First-principles data

Co2O(PO4) in I41/amd by r2SCAN+U => reflectance at a wavelength of 450 nm 7 %, reflectance at a wavelength of 550 nm 6 %, reflectance at a wavelength of 633 nm 11 %, reflectance at a wavelength of 650 nm 11 %
10H-ZnS by r²SCAN => elastic shear modulus 35.8 GPa, Young's modulus 93.1 GPa, Poisson's ratio (μ) 0.30, density 4.13 g/cm³, modulus of hydrostatic compression 78.4 GPa, universal anisotropy factor A_U 0.17; vs observed: ZnS (F-43m): shear modulus 30.9 GPa (isotropic average of measured elastic constants), Young's modulus 74.5 GPa (Cleartran grade); ZnS (cubic, F-43m): bulk modulus 78 GPa (polycrystal, 293 K, isotropic average from single-crystal data); ZnS (phase not stated): Poisson's ratio 0.29 (CVD); ZnS (α (hexagonal), P63mc): density 4.09 g/cm³ (theoretical density)
Ca2Y3Pt2 in C2/m by r²SCAN => volume 28.3 Å³ per atom
RbNiPO4 in R-3, rhombohedral by r2SCAN+U => d_NN(P–O) 1.52 Å, d_NN(Ni–O) 2.07 Å, d_NN(Rb–O) 2.84 Å
TiCr2Mn3 in P4/mmm, tetragonal by r²SCAN => CIE L* 70, color coordinate a* 3, CIE b* 0.00, CIELAB chroma C* 3
LuRu3O9 in P2_1/m, monoclinic by r²SCAN => electron effective mass m* 1.60 m0
BaMgZnGa in R3m by r²SCAN => magnetic moment at the Ba site 0.08 μ_B, magnetic moment at the Zn site 0.05 μ_B, magnetic moment at the Ga site 0.05 μ_B
Sr3CaCu in P21/m by r²SCAN => resistivity–mean free path product along the worst axis 43.0 ×10⁻¹⁶ Ω m², spin polarization of the current -1 %